Crystal, Symmetry, Theory, Result, experiment
LaEuIr2B2N2, No. 99, r²SCAN, magnitude of the spin contribution to the europium magnetic moment in the presence of SOC 6.40 μB; net spin magnetic moment including spin–orbit interaction 6.59 μB per formula unit, -
Pd2Zn5, No. 127, r²SCAN, nearest-neighbour spacing d(Zn–Zn) 2.62 angstrom; shortest Pd–Zn bond length 2.64 angstrom, -
BeSe, No. 164, r2SCAN+rVV10 shifted to the HSE06 gap, long-wavelength limit of the optical refractive index n∞ 2.30; high-frequency dielectric constant 5.27; 589 nm refractive index 2.37; long-wavelength birefringence 0.029; Δn at 589 nm 0.032; Abbe number Vd 25, BeSe (F-43m): electronic permittivity 6.1
ZnAl3, Cmmm, r²SCAN, optical reflectivity R at 450 nm 88 %; optical reflectivity R at 550 nm 87 %; optical reflectivity R at 633 nm 83 %; optical reflectivity R at 650 nm 82 %, -